DFT results

When unstrained Sc2Se3 (Fddd) is measured, the band gap is 2.13 eV. DFT (PBE) gives Sc2Se3 (scandium sesquiselenide) [Pnma] (+1% biaxial strain in the (100) plane) a theoretical Eg of 0.27 eV. DFT-LDA predicts that MgNi2Ga [Fm-3m] has a cell volume per atom of 12.1 A^3/atom. rev-vdW-DF2 gives Cd2Si2As3Br3 [Cm] a density of states within about 0.2 eV of the Fermi energy of 0.171 states/eV per atom. RPBE gives Al2Rh [P4/mmm] a theoretical Eg of 0.00 eV. PET-OMat-S (machine-learned potential) predicts that ordered In0.5Al0.5N [Pmc21] (+2.4% biaxial strain in the (001) plane, other dimensions held) has a lowest Γ-point phonon frequency excluding acoustic modes (imaginary reported as negative) of 95.50 cm^-1. DFT (PBEsol) gives a nanosheet of BiSbTe3 (-1.5% biaxial strain in its plane) a reciprocal of the direction-averaged inverse hole effective mass of 0.235 m_0, a strain energy Es of 3.502 meV atom⁻¹ and an average in-plane stress σ2D (+ tensile, − compressive) of -1.187 N/m. DFT (PBEsol) predicts that FeNi5 [P-3m1] (at 6 GPa) has a theoretical Eg of 0.00 eV. Measurements on SrF2 (Fm-3m) find an electronic permittivity of 2.07 (on a single crystal). DFT (PBE) gives fluorite-type strontium difluoride a lowest Γ-point phonon frequency excluding acoustic modes (imaginary reported as negative) of 198.9 cm^-1 and a relative permittivity εr (electronic contribution, averaged over directions) of 2.216. Experimentally, BaSnO3 (cubic, Pm-3m) at ambient pressure has a density of 7.24 g/cm³ (298 K). DFT (PBE) gives cubic barium metastannate (at 4 GPa) a mass per unit volume of 7.133 g/cm3, an average nearest-neighbor distance of 2.240 Å and a mean distance d_avg of the 6 nearest atoms from the Sn site of 2.068 Å. Experiment gives unstrained LaLuO3 (perovskite, Pnma) an optical gap of 5.6 eV. DFT (PBEsol) gives LaLuO3 (lanthanum lutetium oxide) [P3m1] (-2.4% biaxial strain in the (0001) plane, other dimensions held) a theoretical Eg of 3.98 eV. PET-OMat-S (machine-learned potential) gives CdHg2Zn3O6 [Cm] (+3% biaxial strain in the (100) plane) a strain energy Es of 8.710 meV atom⁻¹ and an average in-plane normal stress (+ tensile, − compressive) of 3.075 GPa. MACE-MPA-0 (machine-learned potential) predicts that MgFeO3 [R-3] has a cell volume per atom of 10.6 A^3/atom. DFT (PBEsol) gives Ba3ZrNbSnO9 [Amm2] (remark: doubtful) a density of states within about 0.4 eV of the Fermi energy of 0.215 states/eV per atom. DFT (PBE) predicts that CoCu [C2/m] (+1.12% shear strain between [001] and [010]) has a density of states within about 0.2 eV of the Fermi energy of 0.982 states/eV per atom, an avg. Fermi velocity vF of 2.613 10⁵ m/s, a spin polarisation near the Fermi level of -65.42 %, a largest atomic spin magnetic moment of 1.596 μ_B, a strain energy Es of 0.318 meV atom⁻¹ and a shear stress of 0.775 GPa. DFT (PBEsol) predicts that Ba2Hf2P3Cl3 [P-6m2] (-1.5% biaxial strain in the (0001) plane) has a density of states within about 0.2 eV of the Fermi energy of 0.270 states/eV per atom, a strain energy Es of 3.260 meV atom⁻¹ and an average in-plane normal stress (+ tensile, − compressive) of -1.275 GPa. DFT (PBE) gives Mg3CO [Cmme] (at 16 GPa) a distance from O to its farthest first-shell neighbor of 2.202 Å and a volume change of -14.55 %. DFT-LDA gives Na6SbBi [P-6m2] (+1% uniaxial strain along [0001]) a strain energy Es of 0.450 meV atom⁻¹ and a stress along the uniaxial loading direction (positive for tension) of 0.499 GPa. rev-vdW-DF2 gives GeBi3SbTe7 [P3m1] (-2.4% uniaxial strain along [11-20]) a strain energy Es of 3.201 meV atom⁻¹ and a stress along the uniaxial loading direction (positive for tension) of -1.294 GPa. DFT (PBE) gives YCrCo8Si4 [I4/mcm] a net magnetic moment μ of 0.37 μ_B/atom. Experiment gives ZnSO4 (Pnma) at ambient pressure a density of 3.8 g/cm³. r2SCAN meta-GGA predicts that ZnSO4 (zinc(II) sulfate) [F-43m] (at 1.5 GPa) has a lattice parameter along the a axis of 7.732 Å, a mass per unit volume of 2.320 g/cm3 and an average nearest-neighbor distance of 1.528 Å. DFT (PBEsol) predicts that Sn2GeSiO8 [Cmmm] (+1.5% uniaxial strain along [010], other dimensions held) has a strain energy Es of 2.956 meV atom⁻¹ and a stress along the uniaxial loading direction (positive for tension) of 6.491 GPa. SCAN predicts that Cu2NF [P-4m2] (at 5 GPa) has a density of states within about 0.2 eV of the Fermi energy of 0.301 states/eV per atom and an avg. Fermi velocity vF of 3.706 10⁵ m/s. PET-OMat-S (machine-learned potential) gives Pb2ZrTiO6 (lead zirconate titanate 50/50) [P4mm] (+2.4% biaxial strain in the (001) plane) a cell volume per atom of 14.2 A^3/atom. PET-OMAD-S (machine-learned potential) gives SnSi2C3 [Imm2] (remark: without LO-TO splitting) a top zone-centre optical mode of 873 cm^-1.